| Formula | Symmetry | experiment | Theory | Result |
|---|---|---|---|---|
| Co4B6O13 | I-43m | - | hybrid DFT (HSE06) | calculated minimum direct energy gap 4.69 eV; mass density 4.05 g/cm3; energy relative to the most stable decomposition products -63 meV atom⁻¹ |
| 2H-SnS2 | P-3m1 | smallest direct gap = 2.88 eV (CdI2 type, single crystal, forbidden direct transitions, optical absorption) | hybrid DFT (HSE06) | calculated minimum direct energy gap 2.74 eV |
| ordered Ga0.8Al0.2N | I-4m2 | Ga0.8Al0.2N (alloy, P63mc): optical gap = 3.88 eV (film, n-type, on sapphire, from transmission cut-off near 320 nm, nominal composition, optical transmission); Ga0.8Al0.2N (alloy, wurtzite, P63mc): band gap = 3.88 eV (film, 295 K, optical transmission) | hybrid DFT (HSE06) | calculated minimum direct energy gap 3.38 eV; calculated E_g (with SOC) 3.37 eV |
| Na2Sn3ON2 | Cm | - | hybrid DFT (HSE06) | calculated minimum direct energy gap 1.92 eV |
| cubic CaGeO3 perovskite | Pm-3m | - | hybrid DFT (HSE06) | calculated minimum direct energy gap 3.93 eV; calculated E_g (with SOC) 2.89 eV |
| chalcopyrite LiAlTe2 | - | - | DFT (r2SCAN) | calculated minimum direct energy gap 2.78 eV |
| Ba3Ca4H12BrCl | P-6 | - | hybrid DFT (HSE06) | calculated minimum direct energy gap 4.27 eV; calculated E_g (with SOC) 4.15 eV |
| CuAlPo2 | I-42d | - | hybrid DFT (HSE06) | calculated minimum direct energy gap 0.64 eV; calculated E_g (with SOC) 0.00 eV |
| Sc3AlO6 | R-3 | - | DFT (r2SCAN) | calculated minimum direct energy gap 5.04 eV |
| WCS | P63mc | - | hybrid DFT (HSE06) | calculated minimum direct energy gap 1.30 eV; calculated E_g (with SOC) 0.52 eV; mass density 10.11 g/cm3; energy relative to the most stable decomposition products 620 meV atom⁻¹ |
| KCuPtS3 | Cmcm | - | hybrid DFT (HSE06) | calculated minimum direct energy gap 0.72 eV; mass density 5.32 g/cm3; energy relative to the most stable decomposition products 150 meV atom⁻¹ |
| (H3O)PbFe5(HSO4)6(SO4)6 | P1 | - | r²SCAN+U+rVV10 | calculated minimum direct energy gap 2.15 eV |